Calculated properties

With r2SCAN, we obtain for Ba3Nd2O9Y2 (#155) a maximum thickness-extensional electromechanical coupling k_t² of 0.0 %, a highest longitudinal piezoelectric charge constant of 0.5 pC/N, a maximum longitudinal piezoelectric stress coefficient of 0.05 C/m², a largest thin-film transverse piezoelectric coefficient e31,f of 0.19 C/m², a g33,max of 2.8 mV m/N and a maximum piezoelectric energy-harvesting FOM (e31,f)²/(ε_0ε_r) of 0.2 GPa.
Calculations on As2O8Pb3 (#166) with r2SCAN+rVV10 yield a net spin moment of 0.00 μ_B/atom.
Calculations on NbNd3O7 (#20) with r2SCAN yield a bulk modulus B of 137 GPa.
With r2SCAN, we obtain for Na4Ni9O16Zn3 (#2) an E_f of -1.34 eV/atom.
With HSE06, we obtain for HLiNb2O4 (#166) a calculated band-gap energy of 2.18 eV.
With r2SCAN, we obtain for H2Hf2Pt (#139) an E_f of -0.73 eV/atom.
With r2SCAN+rVV10, we obtain for alpha-MoNa2O4 a crystallographic density Dx of 3.73 g/cm^3, a formation energy ΔEcp relative to the most competing phases of -100 meV atom⁻¹ and a cohesive energy of 5.07 eV/atom. As measured, MoNa2O4 (Fd-3m) has a density of 3.6 g/cm³ (cubic, H1_1 type).
With r2SCAN, we obtain for CsO6VW (#46) a net spin moment of 0.00 μ_B/atom.
With PBEsol, we obtain for Y2ScMg2Ga (P4/mmm) a wavenumber of the lowest optical phonon at the Γ point of 92 1/cm, a maximum phonon frequency ω_max at the Gamma point (no NAC) of 250 1/cm and a frequency ω for in-phase motion of scandium and its periodic copies of 158 1/cm.
Calculations on O6P2Zr (#148) with HSE06 yield a calculated direct gap Eg^dir of 5.83 eV.
Calculations on Cs3CoO4 (Fmm2) with r2SCAN+U yield a volume of 22.9 Å³/atom.
With r2SCAN, we obtain for B2CsNbO6 (#8) a modulus of elasticity in shear of 28 GPa and an elastic modulus of 76 GPa.
Calculations on TiO2 (Pnma) with r2SCAN yield a volume of 9.8 Å³/atom. Measurements on it find a volume of 11.43 Å³/atom (diffraction).
Calculations on wurtzite-derived N3PZn2 with r2SCAN, static, by perturbation theory yield a static powder SHG coefficient of 3.28 pm/V and a maximum static nonlinear optical coefficient d over all directions for parallel polarisations of 4.18 pm/V.
With PBE, we obtain for Al8CaZn4 (#139) a crystallographic density Dx of 3.80 g/cm^3, a formation energy ΔEcp relative to the most competing phases of 64 meV atom⁻¹, a cohesive energy of 2.66 eV/atom and a DOS at the Fermi level of 0.41 per eV per atom.
With r2SCAN, we obtain for BrClPb (#62) a crystallographic density Dx of 6.36 g/cm^3, a formation energy ΔEcp relative to the most competing phases of -7 meV atom⁻¹ and a cohesive energy of 3.06 eV/atom.
Calculations on B4CRe3 (#194) with LDA yield a 1/α at 30.4 nm (TDDFT) of 41.9 nm, a 1/α at 58.4 nm (TDDFT) of 5.1 nm, a TDDFT reflectance at 30.4 nm of 0.85 % and a TDDFT reflectance at 58.4 nm of 43.2 %.
With r2SCAN, we obtain for CaCu5-type LaNi5 a volume of 14.0 Å³/atom. When it is measured, the volume is 14.46 Å³/atom (diffraction).
Calculations on Al3MgRh4 (#229) with PBEsol yield an E_f of -0.97 eV/atom.
With r2SCAN+rVV10, we obtain for Bi3CsIn4 (#123) an E_f of -0.13 eV/atom.
Calculations on Cu3N2Na3 (#155) with r2SCAN yield a crystallographic density Dx of 3.56 g/cm^3 and a cohesive energy of 3.05 eV/atom.
With r2SCAN+rVV10, we obtain for Hg2O12S3Zn2 (#15) (ISPIN = 1) a crystallographic density Dx of 5.55 g/cm^3 and a cohesive energy of 3.91 eV/atom.
With HSE06, we obtain for Cs2GaNaP2 (#72) a calculated band-gap energy of 2.15 eV.
Calculations on B2F8LiNa (#81) with r2SCAN, of the electrons alone, at long wavelengths yield a linear birefringence of 0.002 and a refractive index of 1.242.
With r2SCAN, we obtain for CaPt3Si2 (#191) a frequency of the lowest-lying optical mode of -54 1/cm and a maximum phonon frequency ω_max at the Gamma point (no NAC) of 395 1/cm.
Calculations on AlCl4Tl (#88) with HSE06 yield a calculated band-gap energy of 5.79 eV.
With r2SCAN, we obtain for CCaN2 (#166) an ε∞ of 3.22.
Calculations on Ba2CdSe3 (#62) with HSE06 yield a calculated direct gap Eg^dir of 2.58 eV.
Calculations on CaN2 (I4/mmm) with r2SCAN+rVV10 yield a volume of 12.5 Å³/atom.
Calculations on CaRu2As2 (I4/mmm) with anisotropic Eliashberg theory in PBEsol yield a Tc obtained by solving the anisotropic Eliashberg equations of 0.0 K.
Calculations on O5TaV (#63) with r2SCAN+rVV10 yield a crystallographic density Dx of 6.21 g/cm^3 and a cohesive energy of 6.63 eV/atom.
Calculations on AgCuO4Zn (#74) with r2SCAN yield a maximum phonon frequency ω_max at the Gamma point (no NAC) of 686 1/cm.